Simulation summary

r2SCAN meta-GGA run on YPd3O6 (space group Cmmm) finished: E_f = -1.4 eV/atom
r2SCAN+rVV10 run on Tl2LaHoS4 (space group P2/m) finished: Ho–S nearest-neighbor distance = 2.74 angstrom, La–S nearest-neighbor distance = 2.86 angstrom, Tl–S nearest-neighbor distance = 3.18 angstrom
r2SCAN meta-GGA run on Pb5Cu(SeO3)4Cl4 (space group C2/c) finished: VB1–VB2 splitting in the spin channel of the VBM = 0.00 eV
r2SCAN+rVV10 run on RbUO3I (space group P2_1/m) finished: DOS effective mass md* of the conduction band = 19 m_e, effective DOS Nc (T = 300 K) = 2.1e+21 cm⁻³, splitting between the lowest and second-lowest conduction bands = 0.01 eV, effective mass of holes = 1.9 m_e, hole DOS mass mdh = 2.4 m_e, effective valence band density of states (300 K) = 9.6e+19 cm⁻³
r2SCAN+U run on Ni5O8 (space group R-3m) finished: electron effective mass m* = 1.20 m_e
HSE06 hybrid DFT run on smithite (AgAsS2) (space group C2/c) finished: calculated minimum direct band gap = 2.50 eV, calculated fundamental gap including spin–orbit effects = 2.41 eV; vs experiment: band gap 1.95 eV (powder, diffuse reflectance absorption edge)
r2SCAN meta-GGA run on Tl2AmP4O12 (space group I-4) finished: E_f = -2.3 eV/atom
r2SCAN meta-GGA run on Ba3CaMg4 (space group P4/mmm) finished: electric field gradient Vzz at Ca = 1.32 ×10²¹ V/m², electric field gradient asymmetry η at the calcium nucleus = 0.00, Ca NQCC (absolute value) = 1.30 MHz, highest-frequency Ca NQR line = 0.278 MHz
r2SCAN+rVV10 run on In3SnTe4 (space group I4/mmm) finished: ε2^inter(3 eV) = 16, ε2^inter(5 eV) = 5.2
r2SCAN meta-GGA run on Cs2AuF6 (space group C2/m) finished: magnetic moment per atom = 0.0 μB per atom
r2SCAN meta-GGA run on EuMg2As2 (space group P-3m1) finished: magnetic moment per atom = 1.4 μB per atom
r2SCAN meta-GGA run on SrHAsO4 (space group P2/c) finished: DOS effective mass md* of the conduction band = 0.46 m_e, effective DOS Nc (T = 300 K) = 7.9e+18 cm⁻³, splitting between the lowest and second-lowest conduction bands = 2.32 eV, effective mass of holes = 4.5 m_e, hole DOS mass mdh = 10 m_e, effective valence band density of states (300 K) = 8.3e+20 cm⁻³
r2SCAN+rVV10 run on Cs2TlRuCl6 (space group Fm-3m) finished: Ru–Cl nearest-neighbor distance = 2.37 angstrom, Tl–Cl nearest-neighbor distance = 2.95 angstrom, Cs–Cl nearest-neighbor distance = 3.77 angstrom
r2SCAN meta-GGA run on La4PdGe (space group Pmmn) finished: volume = 28 Å³ per atom
r2SCAN with spin–orbit coupling run on AsO2 (space group P-1) finished: valence-band spin-splitting energy = 0.00 meV, valence-band spin-splitting strength αv = 0.00 eV Å, conduction-band spin splitting = 0.00 meV, spin-splitting coefficient αCB = 0.00 eV Å
r2SCAN+rVV10 run on MoO3 (space group Pc) finished: rigidity modulus = 32.8 GPa, Young's modulus (Y) = 78.0 GPa, ν = 0.19, ρ = 4.62 g cm⁻³, B = 39.9 GPa, universal anisotropy index (5G_V/GR + KV/KR − 6) = 1.4; vs experiment: MoO3 (molybdite, orthorhombic, Pnma): density 4.692 g/cm³ (294 K)
r2SCAN+rVV10 run on LiTl3Pu2S6 (space group C2/m) finished: volume = 25 Å³ per atom
r2SCAN meta-GGA run on pyrite-type PtP2 (space group Pa-3) finished: DOS effective mass md* of the conduction band = 1.4 m_e, effective DOS Nc (T = 300 K) = 4.3e+19 cm⁻³, splitting between the lowest and second-lowest conduction bands = 0.00 eV, effective mass of holes = 0.24 m_e, hole DOS mass mdh = 1.4 m_e, effective valence band density of states (300 K) = 4.1e+19 cm⁻³
r2SCAN meta-GGA run on LaRh3P (space group I4mm) finished: ε2^inter(0.5 eV) = 30, ε2^inter(0.75 eV) = 40, ε2^inter(1 eV) = 38, ε2^inter(1.25 eV) = 30, ε2^inter(1.5 eV) = 38, ε2^inter(2 eV) = 21
r2SCAN+rVV10 shifted to the HSE06 gap run on Rb2KAsBr6 (space group Fm-3m) finished: lowest photon energy with direct absorption coefficient α_dir ≥ 10 μm⁻¹ = 3.86 eV, α at 589 nm (direct transitions only) = 0.00 per μm, theoretical maximum power conversion efficiency of a 0.5 μm thick solar cell from direct absorption = 0.6 %
r2SCAN+U run on Rb2KUCl6 (space group C2/m) finished: U–Cl nearest-neighbor distance = 2.77 angstrom, K–Cl nearest-neighbor distance = 3.05 angstrom, Rb–Cl nearest-neighbor distance = 3.29 angstrom
r2SCAN+rVV10 run on MnGeS3 (space group P2_1/c) finished: rigidity modulus = 11.8 GPa, Young's modulus (Y) = 29.6 GPa, ν = 0.26, ρ = 3.11 g cm⁻³, B = 15.9 GPa, universal anisotropy index (5G_V/GR + KV/KR − 6) = 4.0
r2SCAN meta-GGA run on allabogdanite (Fe2P) (space group Pnma) finished: logarithmic volume derivative of the magnetic moment = 0.36, B = 209 GPa; vs experiment: Fe2P (P-62m): bulk modulus 165 GPa (powder)
r2SCAN meta-GGA run on Nb3Se4 (space group P6_3/m) finished: reflectivity at 450 nm = 35 %, reflectivity at 550 nm = 46 %, reflectivity at 633 nm = 40 %, reflectivity at 650 nm = 40 %